* CaUF5 in P4/mmm: r²SCAN net magnetization 0.00 μB/atom
* CsMn2AsS in I4mm, #107: GGA-PBE largest local moment 3.40 μ_B, J_s 0.00 T, lowest energy among non-FM spin configurations, referenced to FM -353 meV per magnetic atom
* Co3CrO8H4 in R3, #146: HSE06 computed E_g^dir 3.19 eV
* Cu2Be3Te4 in P-43m: r²SCAN volume per atom 22.1 Å^3/atom
* NiTcO3 in R-3, transition: Néel: r2SCAN+U fit to orders, Monte Carlo Néel temperature T_N from a fit to the energies of magnetic orderings 553 K
* CaMnP2 in P21/m, #11: r²SCAN net magnetization 0.00 μB/atom
* TaNbCN in R3m, #160, spin-paired calculation: r²SCAN volume per atom 11.1 Å^3/atom
* CoFeGaO4 in P4122, #91: r2SCAN+U ΔE_f -1.76 eV/atom
* CuNi2(HPO4)2(OH)2 in P21/c, #14: HSE06 computed E_g^dir 4.27 eV
* LiAu3 in Pm-3m, #221: r²SCAN volume per atom 16.4 Å^3/atom; vs experiment: volume 15.68 Å³/atom (diffraction)
* KMnVO4 in P321, #150: GGA-PBEsol largest local moment 3.55 μ_B, J_s 0.00 T, lowest energy among non-FM spin configurations, referenced to FM -42 meV per magnetic atom
* CrSeCl in Pmmn: GGA-PBE volume per atom 25.5 Å^3/atom
* Li3Ag3Mn2Cl10 in C2/m, #12: r2SCAN+U+rVV10 (remark: the magnetic order is undecided) net magnetization 0.00 μB/atom
* RbSbOF4 in P-1, #2: r²SCAN net magnetization 0.00 μB/atom
* CoTcO4 in I41md, #109: r²SCAN net magnetization 0.00 μB/atom
* Na3AuS2 in R-3c, #167: HSE06 computed E_g^dir 3.98 eV
* Cs4Fe3I5O24 in P2, #3: r2SCAN+U modulus of rigidity 57 GPa, modulus of elasticity 142 GPa
* ScAuGe in P63mc: r²SCAN modulus of rigidity 51 GPa, modulus of elasticity 132 GPa
* YPt5 in P6/mmm, #191: r²SCAN density ρ 16.33 g/cc, decomposition energy ΔE_d (compound minus competing phases) -36 meV atom⁻¹, crystal binding energy relative to isolated atoms 6.16 eV/atom, total density of states (TDOS) at E_F 0.66 per eV per atom
* 1T-Ta2CS2: r2SCAN+rVV10 ΔE_f -1.08 eV/atom
* KMgBi in P4/nmm, #129: r2SCAN+rVV10 net magnetization 0.00 μB/atom
* BaLu2ZnO5 in Imm2, #44: r2SCANh computed E_g^dir 4.32 eV, density ρ 8.71 g/cc, decomposition energy ΔE_d (compound minus competing phases) 34 meV atom⁻¹
* Ni9O10 in P4/m: r2SCAN+U density ρ 6.40 g/cc, total density of states (TDOS) at E_F 0.29 per eV per atom
* (SF2)(SOF2) in P1, #1: r2SCAN+D4 net magnetization 0.00 μB/atom